monoclinic CdZn$_3$Se$_4$ [Cm] by SCAN0 -> computed E$_g$^dir 2.946 eV [lab value: CdZn3Se4 (alloy, F-43m): band gap = 2.46 eV (film, 15 K, photoluminescence)]
monoclinic Sr$_2$SbTaO$_6$ [C2/m], at 6 GPa by r2SCAN -> computed E$_g$^dir 1.541 eV
monoclinic C$_2$H$_5$N$_7$O$_4$ [P2$_1$/c], at 1.5 GPa by HSE06+D3(BJ) -> computed E$_g$^dir 3.404 eV
triclinic C$_{10}$HgMn$_2$O$_{10}$ [P-1], at 3 GPa by rVV10 -> computed E$_g$^dir 2.695 eV